We ran DFT (PBE) on neodymium oxide (P3̄m1, No. 164) and found that its maximum site-projected spin moment is 2.987 Bohr magnetons. Experimentally, it has an ordered moment of 1.87 μB (for Nd, give or take 0.1, at 0.28 K, by neutron diffraction, on a polycrystal).

When a 2D slab of tantalum diselenide (using the MoSe₂ cell parameters) is calculated with DFT (PBEsol), the work function Φ is 5.27 eV.

When NbWO₅ (I4mm, No. 107) is calculated with DFT (PBEsol), the crystal density is 4.621 g/cm³, the ⟨d_NN⟩ is 1.873 Å, the unit-cell edge length a is 5.237 Å, the c is 9.350 Å and the mean bond length between the Nb site and its 5 nearest neighbours is 1.929 Å.

We ran DFT (r2SCAN) on BeLa₂Sb₂Te (P6̄m2, No. 187) (1.5 GPa) and found that its unit-cell edge length a is 4.701 Å, its c is 11.76 Å, its crystal density is 4.855 g/cm³, its ⟨d_NN⟩ is 2.732 Å, its shortest Te–X distance (X in the first shell) is 3.439 Å and its longest Te bond length in the first coordination shell is 3.439 Å.

We ran DFT (PBE) on HgZn₂O₃ (C2, No. 5) and found that its volume is 14.2 Å³ per atom.

We ran DFT (PBEsol) on BeH2 (P3121) and found that its volume is 7.3 Å³ per atom. When BeH2 (Ibam) is measured, the volume is 8.09 Å³/atom (diffraction).

When InBAsSb (Pmm2) is calculated with MACE-MPA-0 (machine-learned potential), the G_Hill is 12.51 GPa, the VRH Young's modulus is 34.92 GPa, the Poisson's ratio (Voigt–Reuss–Hill average) is 0.395, the aggregate compressional wave velocity V_P is 3.512 km s⁻¹, the polycrystalline transverse sound velocity is 1.461 km s⁻¹ and the θ_D from elastic constants is 173.5 K.

When tetragonal rutile tin dioxide (+1.5% [100] uniaxial strain) is calculated with PW91, the calculated minimum direct band gap is 0.654 eV. When unstrained SnO2 (P42/mnm) is measured, the band gap is 3.6 eV (bulk).